According to r2SCAN, CGe₂O₆ (No. 5) (+4.5% shear strain between [010] and [100]) has a hole mass (harmonic mean over directions) of 3.549 m_e.
According to GW (G0W0 from PBE), WMoSe4 (P-6m2) (+2.4% biaxial strain in the (0001) plane) has a calculated band gap of 1.10 eV. When Mo0.5W0.5Se2 (monolayer, P63/mmc) is measured, the optical gap is 1.65 eV (monolayer, 12 K, photoluminescence).
At the PBE level, Ag₂PbS₄Zn (No. 121) (-1.2% biaxial strain in the (100) plane) shows a calculated band gap of 0.00 eV.
According to PBEsol, HfO₄Sn (No. 115) has a calculated smallest direct gap of 1.814 eV.
At the PBEsol level, HfO₆Pb₂Ta (No. 225) shows a calculated band gap of 0.00 eV.
According to PBEsol, CrNbO₁₀Se₂ (No. 75) has a magnetic moment of 0.13 μB/atom.
At the PBE level, HfNb₂O₁₀Zr₂ (No. 166) shows a volume of 10.8 Å³/atom.
At the SevenNet-l3i5+D3(BJ) (machine-learned potential) level, 3R-MoS₂ (No. 160) (+2.25% shear strain between [0001] and [11-20]) shows a lowest optical phonon at the zone centre (negative if imaginary) of 247.9 cm⁻¹.